Simulation summary

Li2MgZrO4 in #119 | HSE | net magnetic moment μ: 0.00 Bohr magnetons per atom
KIrTe2 in R-3m | r2SCAN+rVV10 | D_calc: 7.30 g/cc | decomposition energy ΔE_d (compound minus competing phases): 51 meV/atom | E_coh per atom: 3.97 eV per atom
γ-Ni31Si12 | r²SCAN | volume: 10.7 Å^3/atom [observed: volume = 11.01 Å³/atom (diffraction)]
Nb35ReN18 in Cm, (110) surface | r²SCAN | specific surface energy: 3.03 J/m2
ScZrCoAl3(10-10) in #164 | r²SCAN | specific surface energy: 1.67 J/m2
NaSbTe2(10-11) in #166 | r2SCAN+rVV10 | specific surface energy: 0.37 J/m2
Rb2CdCl4 in I4/mmm | r2SCAN+rVV10 | net magnetic moment μ: 0.00 Bohr magnetons per atom
Mg4As2Te in I-4m2, interstitial H | the study of a defect (r2SCAN, against HSE06's band edges) | ΔE_f of the defect at midgap under optimal growth conditions for its formation: 1.40 eV
iron germanide (FeGe) in #71 | r²SCAN | formation energy: 0.00 eV per atom
MgRh2Ga(10-13) in #194 | r²SCAN | WF: 4.38 eV
Sc2Zr3N6 in #12 | r²SCAN | theoretical band gap: 0.86 eV
RbLi11TaSb3S16 in #4 | r2SCAN+rVV10 | elastic shear modulus: 11 GPa | Young's modulus: 29 GPa